Computed values

Calculations on monoclinic Cd$_3$ZnS$_3$Te (#6) ((010) biaxial strain, ε = -0.5%) with hybrid DFT (HSE06) (remark: without LO-TO splitting) yield an ω$_{max}$(Γ) of 297 cm^-1. With SevenNet-0 (machine-learned potential), we obtain for BaO6PdSb (P312) a lowest optical-branch frequency at the BZ center (negative for an imaginary mode) of 87.75 cm^-1. With WC, we obtain for tetragonal TaAu$_2$Cu (#99) (remark: doubtful) an average v$_F$ of 4.735 10⁵ m/s. With DFT (r2SCAN), we obtain for trigonal CsLiTeCl$_6$ (#149) a m$_e$* of 2.06 m₀. Calculations on tetragonal MoPt$_2$Cu (#123) with hybrid DFT (HSE06) yield a θ$_D$^el of 369.8 K. With SG4, we obtain for tetragonal MgAgCu$_2$ (#139) a formation enthalpy of -0.04 eV atom⁻¹. Calculations on tetragonal LaPdMnGe$_2$ (#119) with hybrid DFT (HSE06) (remark: without LO-TO splitting) yield an ω$_{max}$(Γ) of 230 cm^-1. Calculations on orthorhombic NbWCN (#38) with r2SCAN+SOC yield a volume of 10.7 Å3/atom. Calculations on orthorhombic TaSi (#62) (+1% [001] uniaxial strain) with hybrid DFT (HSE06) (remark: without LO-TO splitting) yield an ω$_{max}$(Γ) of 450 cm^-1. With hybrid DFT (HSE06), we obtain for triclinic RbAuSe$_2$O$_8$ (#2) a volume of 17.4 Å3/atom. In experiments on RbAuSe2O8 (C2/m), the volume is 15.55 Å³/atom (diffraction). Calculations on trigonal AgCaScF$_6$ (#143) with DFT (r2SCAN) yield a volume of 11.7 Å3/atom. Calculations on Hg3In3As2PSe3 (Cm) (+4.5% biaxial strain in the (010) plane) with hybrid DFT (HSE06) yield an E(ε) − E(0) of 37.78 meV atom⁻¹ and a mean in-plane stress σ$_∥$ (positive = tensile) of 4.117 GPa. Calculations on cubic LiCu$_3$TiSe$_4$ (#215) with HISS yield a theoretical E$_g$ of 2.55 eV. When it is measured, the band gap is 1.86 eV (powder, diffuse reflectance). With DFT-PBEsol, we obtain for tetragonal MoRuHg (#107) a lowest optical-branch frequency at the BZ center (negative for an imaginary mode) of 81.12 cm^-1. Calculations on rhombohedral Lu$_2$BiSbO$_6$ (#146) (+1% (0001) biaxial strain, out-of-plane dimension fixed) with PBEsol+D3 yield a theoretical E$_g$ (direct) of 3.129 eV. With DFT (LDA), we obtain for tetragonal NiCuSn$_4$ (#123) a lowest optical-branch frequency at the BZ center (negative for an imaginary mode) of 61.79 cm^-1.